compound	symmetry	case	measured	functional	remark	result
Ge3Si3N8	R3	-1.2% biaxial strain in the (10-10) plane	-	HSE06@PBE	-	calculated smallest direct gap 4.558 eV
GeTe	Cmcm	-	-	HSE06@PBE	-	calculated smallest direct gap 0.853 eV
Mn$_{3}$CoNi$_{4}$	Cmmm	-	-	MACE-MPA-0 (machine-learned potential)	doubtful: it relaxed to a cell whose proportions differ from the given one's by over 8%	VRH shear modulus G 83.52 GPa; Hill-averaged Young's modulus 207.2 GPa
In$_{3}$Se$_{2}$S	-	2D slab	-	rSCAN	doubtful	conduction band minimum below the vacuum level 4.4 eV
SnSi3O8	C2/m	-	-	DFT-LDA	-	electron effective mass 0.40 m₀
GeSb$_{2}$SeTe$_{3}$	-	2D slab	-	HSE06@PBE	doubtful: the step to a band edge, which was taken from another method's bands, may not hold here	conduction band minimum below the vacuum level 3.9 eV
CoAl$_{3}$	Pm$\bar{3}$m	+1.5% uniaxial strain along [111]	-	GGA-PBEsol	doubtful	tension-positive uniaxial stress 2.338 GPa
Mg$_{5}$LaY$_{4}$	P4/mmm	-	-	PET-OMAD-S (machine-learned potential)	-	B$_{0}$ 39 GPa
Cu$_{2}$As$_{2}$O$_{7}$	C2	-1% biaxial strain in the (100) plane	unstrained Cu2As2O7 (C2/c): volume = 12.40 Å³/atom (293 K, diffraction)	GGA-PBE	not the ground state	cell volume per atom 13 A^3/atom
HfW$_{3}$O$_{8}$	P2/m	-	-	GGA-PBEsol	-	ρ 10.39 g/cm3; mean nearest-neighbour distance 1.984 Å; cell length a 4.940 Å; cell length b 2.823 Å; lattice parameter c 9.837 Å; lattice angle β of the conventional cell 90.89 °
Ge$_{2}$Bi$_{3}$SbTe$_{8}$	-	2D slab	-	HSE06@PBE	-	conduction band minimum below the vacuum level 3.9 eV
RbCoW$_{2}$O$_{8}$	C2/m	-	-	r²SCAN	-	maximum site-projected spin moment 3.120 μB